* La2PtTe in R-3m: r2SCAN (remark: without LO-TO splitting) ω_max(Γ) 143 cm⁻¹
* GeGa2O4 in Ama2: r2SCAN (remark: without LO-TO splitting) ω_max(Γ) 874 cm⁻¹
* Ta₂Cr₂C₃ in C2/m, +3% (010) biaxial strain, out-of-plane dimension fixed: SevenNet-l3i5 (machine-learned potential) (remark: without LO-TO splitting) ω_max(Γ) 640 cm⁻¹
* MAX-phase InZr₂N, under biaxial strain of +1% in the (112̄0) plane: PET-OMAD-S (machine-learned potential) (remark: without LO-TO splitting) ω_max(Γ) 519 cm⁻¹
* chalcopyrite GaCuS₂: PET-MAD-S 1.6 (machine-learned potential) (remark: without LO-TO splitting) ω_max(Γ) 347 cm⁻¹; vs measured: highest zone-centre phonon = 372 cm⁻¹ (chalcopyrite, Raman spectroscopy)
* Zr₂MgSi in P4/mmm: PET-MAD-S 1.6 (machine-learned potential) (remark: without LO-TO splitting) ω_max(Γ) 327 cm⁻¹
* Al₄NPAs₂ in P4̄2m, under biaxial strain of +1% in the (001) plane: HSE06 (remark: without LO-TO splitting) ω_max(Γ) 502 cm⁻¹
* Ta₂Si₃C₅ in P3m1: HSE06 (remark: without LO-TO splitting) ω_max(Γ) 834 cm⁻¹
* B4 ZnO, +1% strain applied along the [11̄00] axis: rigid-ion Morse (force field) (remark: without LO-TO splitting) ω_max(Γ) 656 cm⁻¹; vs measured: unstrained ZnO (P63mc): highest zone-centre phonon = 551.7 cm⁻¹ (single crystal, 10 K, inelastic neutron scattering)
* MgHgBeS3 in Imm2, -4.5% biaxial strain in the (001) plane, other dimensions held: r2SCAN (remark: without LO-TO splitting) ω_max(Γ) 588 cm⁻¹
* ZnSb₂S in R3m: PET-OMAD-S+D3(BJ) (machine-learned potential) (remark: without LO-TO splitting) ω_max(Γ) 294 cm⁻¹
* CdRhIrTi in I4̄m2, at the lattice parameters of TiIrRhIn: r2SCAN (remark: without LO-TO splitting) ω_max(Γ) 224 cm⁻¹
* AlInO₃ in R32: PET-MAD-S 1.6+D3(BJ) (machine-learned potential) (remark: without LO-TO splitting) ω_max(Γ) 694 cm⁻¹
* Ru₄Nb₅Hf₃ in I4/mmm, +2% strain applied along the [001] axis: PBEsol (remark: without LO-TO splitting) ω_max(Γ) 228 cm⁻¹
* W3Mo in Pm-3n: PBEsol (remark: without LO-TO splitting) ω_max(Γ) 256 cm⁻¹
* NbGa3 in I4/mmm, +1.6% uniaxial strain along [001], other dimensions held: HSE06 (remark: without LO-TO splitting) ω_max(Γ) 248 cm⁻¹